{"compound": "Mn2RhRu", "space_group": "Fm-3m, #225", "method": "r2SCAN", "calculated energy gap [eV]": 0.00}
{"compound": "LiAlO2 (lithium aluminate)", "space_group": "P4/nmm, #129", "method": "r2SCAN+rVV10", "remark": "without LO-TO splitting", "ω_max(Γ) [cm^-1]": 942}
{"compound": "LiBeF3 (lithium trifluoroberyllate)", "space_group": "R-3, #148", "method": "HSE06", "calculated energy gap [eV]": 9.79}
{"compound": "Au2O8Sr5", "space_group": "I4/mmm, #139", "method": "r2SCAN", "mass per unit volume [g cm⁻³]": 7.06, "formation energy ΔEcp relative to the most competing phases [meV atom⁻¹]": -32, "atomisation energy per atom [eV atom⁻¹]": 4.77}
{"compound": "CsVF6 (cesium hexafluorovanadate(V))", "space_group": "R-3, #148", "method": "r2SCAN", "ω_max(Γ) without LO-TO splitting [cm^-1]": 666, "position of the strongest Raman peak between 120 and 400 cm⁻¹ [cm^-1]": 326, "absolute Raman efficiency of the dominant line in the 120–400 cm⁻¹ window [10⁻⁹ per cm and steradian]": 51.6, "total Raman scattering efficiency in the 120–400 cm⁻¹ range (excluding LO modes) [10⁻⁹ per cm and steradian]": 82.0, "area of the most intense Raman band in the 120–400 cm⁻¹ range as a percentage of the full-spectrum area [%]": 21}
{"compound": "CoRhAl2", "space_group": "Fm-3m", "method": "PBEsol", "magnetic moment per atom [μ_B/atom]": 0.00}
{"compound": "Li2Mo4N8Zn3", "space_group": "P-3m1, #164", "method": "r2SCAN", "mass per unit volume [g cm⁻³]": 7.22, "formation energy ΔEcp relative to the most competing phases [meV atom⁻¹]": 21, "atomisation energy per atom [eV atom⁻¹]": 4.53}
{"compound": "NaSe4Tl3", "space_group": "I422, #97", "method": "r2SCAN+rVV10", "min. optical phonon freq. [cm^-1]": 23, "highest optical phonon frequency for q → 0 including the nonanalytic term [cm^-1]": 200, "in-phase vibration frequency of Na and its periodic replicas [cm^-1]": 81}
{"compound": "ZrNBr", "space_group": "P4/mmm", "method": "r2SCAN+rVV10", "mass per unit volume [g cm⁻³]": 4.79, "formation energy ΔEcp relative to the most competing phases [meV atom⁻¹]": 1243, "atomisation energy per atom [eV atom⁻¹]": 4.79, "N(EF) [per eV per atom]": 0.27}
{"compound": "Ba2CdAs2", "space_group": "Cmc21", "method": "r2SCAN+rVV10", "cell volume per atom [A^3/atom]": 32.3, "observed": "volume 32.18 Å³/atom (150 K, diffraction)"}
{"compound": "RbAsF6 (rubidium hexafluoroarsenate)", "space_group": "R-3, #148", "system": "start: r²SCAN", "method": "G₀W₀@r2SCAN", "G0W0-corrected r2SCAN minimum direct band gap [eV]": 11.33, "r2SCAN-based G0W0 direct–fundamental gap difference [eV]": 0.00}
{"compound": "Ca6N", "space_group": "P-3m1, #164", "method": "BEEF-vdW", "mass per unit volume [g cm⁻³]": 1.78, "N(EF) [per eV per atom]": 0.96}
{"compound": "Hf2BN", "space_group": "R-3m", "method": "PBEsol, quasi-harmonic to first order", "direction-averaged linear CTE at 300 K from PBEsol [ppm/K]": 5.6, "average linear thermal expansion coefficient from 300 to 1000 K calculated with PBEsol [ppm/K]": 6.7, "Grüneisen γ (PBEsol, 300 K)": 1.47}
{"compound": "Hg2AuNbF6", "space_group": "P-31m", "method": "vdW-DF3-opt2", "mass per unit volume [g cm⁻³]": 8.45, "formation energy ΔEcp relative to the most competing phases [meV atom⁻¹]": 32, "N(EF) [per eV per atom]": 0.08}
{"compound": "IK2NO3", "space_group": "R3m, #160", "method": "r2SCAN", "ΔEf [eV atom⁻¹]": -1.23}
{"compound": "BaO10Sc2Si3", "space_group": "P21/m, #11", "method": "r2SCAN", "optical permittivity ε_opt": 3.25, "lowest optical phonon frequency at Γ [cm^-1]": 81, "highest optical phonon frequency for q → 0 including the nonanalytic term [cm^-1]": 1099, "average frequency ω_avg of the polar lattice vibrations [cm^-1]": 165}
{"compound": "Ge4O9Tl2", "space_group": "P63/m, #176", "method": "HSE06", "calculated energy gap [eV]": 4.05}
{"compound": "AlCl6Li3", "space_group": "R3, #146", "method": "LDA", "R(58.4 nm) from TDDFT [%]": 8.7, "R(30.4 nm) from TDDFT [%]": 0.30, "TD-DFT optical penetration depth δp at λ = 58.4 nm [nm]": 12.5, "TD-DFT optical penetration depth δp at λ = 30.4 nm [nm]": 368.8, "1/e absorption depth at 30.4 nm normalised to that at 58.4 nm": 29.5}
{"compound": "H6KMg2Na", "space_group": "Pmma, #51", "method": "PBEsol", "cell volume per atom [A^3/atom]": 11.9}
{"compound": "Li3H2F", "space_group": "Immm", "method": "r2SCAN+rVV10", "magnetic moment per atom [μ_B/atom]": 0.00}
{"compound": "HO5PSn2", "space_group": "P1, #1", "system": "wavelength: 1064", "method": "crystal optics for second-harmonic generation (r2SCAN+rVV10's bands, shifted to HSE06's gap)", "walk-off angle ρ for the best phase-matched direction at 1064 nm [°]": 6.0, "optical anisotropy Δn (1064 nm)": 0.242, "minimum phase-matchable second-harmonic wavelength λSH [nm]": 412}
{"compound": "AsRhTe", "space_group": "P213, #198", "method": "r2SCAN", "mass per unit volume [g cm⁻³]": 8.50, "formation energy ΔEcp relative to the most competing phases [meV atom⁻¹]": 8, "atomisation energy per atom [eV atom⁻¹]": 4.08, "observed": "AsRhTe (pyrite-type derivative): density 8.66 g/cm³ (298 K, X-ray density)"}
{"compound": "Cu8Mg11Sb6Sn5", "space_group": "C2, #5", "method": "r2SCAN", "magnetic moment per atom [μ_B/atom]": 0.00}
{"compound": "Mg2PtIn2", "space_group": "P4/mmm", "method": "r2SCAN", "cell volume per atom [A^3/atom]": 20.4}